Crystal	Symmetry	System	Theory	Remark	Result	experiment
ordered W$_{0.75}$Mo$_{0.25}$O$_3$	Pmmm	+1.6% biaxial strain in the (010) plane	r2SCAN meta-GGA	-	average volume per atom 14.0 Å³/atom	-
manganese sulfide (MnS)	Cmc2$_1$	-	DFT (PBEsol)	-	a-axis lattice constant 3.815 angstrom; unit-cell parameter b 6.419 angstrom; lattice parameter c 6.320 angstrom; density 3.734 g/cm3; mean nearest-neighbour distance 2.315 angstrom	MnS (α, Fm-3m): density = 3.99 g/cm³ (pycnometry)
Mg$_3$LaHf$_2$	P4/mmm	-	SevenNet-l3i5 (machine-learned potential)	without LO-TO splitting	top zone-centre optical mode 268 cm^-1	-
Nb$_3$Pt$_2$	P6$_3$/mmc	on the lattice of Mo3Pt2	PBEsol+SOC	-	mean density of states in a window of roughly ±0.2 eV centred on E$_F$ 0.838 states/eV per atom	-
TaMoSi$_2$C$_4$	P3m1	-	HSE06 hybrid DFT	-	average volume per atom 11.9 Å³/atom	-
ordered Ga$_{0.5}$Al$_{1.5}$NP	P3m1	-	r2SCAN meta-GGA	-	a-axis lattice constant 3.501 angstrom; lattice parameter c 11.53 angstrom; density 3.264 g/cm3; mean nearest-neighbour distance 2.062 angstrom; shortest bond length from Al to its first coordination sphere 1.894 angstrom; longest Al–X distance (X = first-shell neighbor) 2.349 angstrom	-
Ca$_3$NbFe$_2$S$_9$	P$\bar{3}$m1	-	PET-OMat-S (machine-learned potential)	-	average volume per atom 20.6 Å³/atom	-
LiZrIrSn	F-43m	-	PET-OMat-S (machine-learned potential)	-	bulk modulus B$_0$ 137 GPa	-
C5FeO5	C2/c	at 3 GPa	HSE06+D3	-	calculated minimum direct band gap 4.791 eV	-
Rb$_2$Ag$_2$HfO$_4$	C222	-	DFT (PBEsol)	-	hole effective mass m$_h$* harmonically averaged over directions 1.442 m₀	-
Pd$_2$Sn$_3$Pb	Pn$\bar{3}$m	-	PET-OMat-S (machine-learned potential)	-	average volume per atom 24.3 Å³/atom	-
iodine trichloride (ICl$_3$)	P$\bar{1}$	at 0.5 GPa	r2SCAN+rVV10	-	conduction-band effective mass 0.65 m₀	-
C$_4$Cl$_2$F$_6$Te	C2/c	-	rVV10	-	average volume per atom 16.9 Å³/atom	-
Cr3WTi2C6	C2/m	-4.5% uniaxial strain along [010], other dimensions held	BEEF-vdW	doubtful	elastic strain energy 27.80 meV/atom; uniaxial tensile stress (negative in compression) -22.04 GPa	-
ordered Sn$_{1.5}$Si$_{1.5}$Pb	P3m1	at 2 GPa	DFT (PBEsol)	-	average volume per atom 28.9 Å³/atom	-
C1b MnPtSn	-	-	DFT (PBEsol)	-	single-crystal elastic constant C12 106.9 GPa; single-crystal elastic constant C44 34.87 GPa; maximum atom-resolved spin moment 3.586 Bohr magnetons; Poisson's ratio ν$_H$ in the Hill approximation 0.388; polycrystalline longitudinal elastic wave velocity v$_l$ 3.891 km/s; transverse elastic wave velocity in the polycrystal 1.665 km/s	ordered moment = 3.52 μB (cubic half-Heusler, for Mn, 2 K, powder neutron diffraction)